According to hybrid DFT (HSE06), the (11-20) surface of ZnInPS (space group R3m) (16.0 Å film) has an electron affinity of 3.72 eV.
According to DFT-LDA, a 2D slab of 2H-tungsten(IV) sulfide (space group P6₃/mmc) (layer number N = 1) has an electron affinity of 3.80 eV. Measurements on WS2 (R3m) find an electron affinity of 3.62 eV (film, 1 layer, inverse photoemission with UPS).
At the HISS+SOC level, the (100) surface of NaAlI4 (space group I-4) (7.1 Å film) shows an electron affinity of 2.08 eV.
At the DFT (r2SCAN) level, a (100)-oriented CsHIF₇ surface (space group P1̄) (10.2 Å thick film) shows an electron affinity of 2.68 eV.